At the GGA-PBEsol level, PtRh4 in I4/m shows a lowest zone-center optical phonon frequency (negative if imaginary) of 157.2 cm^-1. At the GFN1-xTB (tight binding) level, germanium carbide in R3m, rhombohedral shows an average electron effective mass of 0.36 m₀. According to r²SCAN, Ba₃CaSi₂O₉ in P-3m1, trigonal has a crystal density of 5.636 g/cm³, an average distance from each atom to its closest neighbor of 2.028 Å, an a-axis lattice constant of 5.637 Å, a length of lattice vector c of 6.982 Å and a ⟨d⟩ from the Si site to its 6 NNs of 1.859 Å. According to HSE, layered perovskite Sr₂VO₄ (+1.5% biaxial strain in the (001) plane, other dimensions held) has a calculated VBM–CBM gap of 0.00 eV. Experimentally, Sr2VO4 (I4/mmm) has a band gap of 0.2 eV (film, optical conductivity). At the GGA-PBEsol level, Mn3CoFe6Ni6 in I4mm (+1.5% uniaxial strain along [001]) shows an a-axis lattice constant of 4.854 Å, a length of lattice vector c of 14.96 Å, a crystal density of 8.583 g/cm³, an average distance from each atom to its closest neighbor of 2.425 Å, a distance from manganese to the closest atom in its first coordination shell of 2.427 Å and a largest Mn–ligand distance in the first coordination shell of 2.625 Å. According to r²SCAN, Co₂Au₆Ni in Fmmm, orthorhombic has a calculated VBM–CBM gap of 0.00 eV. At the HSE level, HfZrCo₂B₆ in C2/m, monoclinic shows a mean density of states in a window of roughly ±0.4 eV centred on EF of 0.130 states/eV per atom. According to r²SCAN, PbZnSSe in Cm, monoclinic (remark: doubtful) has an average electron effective mass of 0.24 m₀.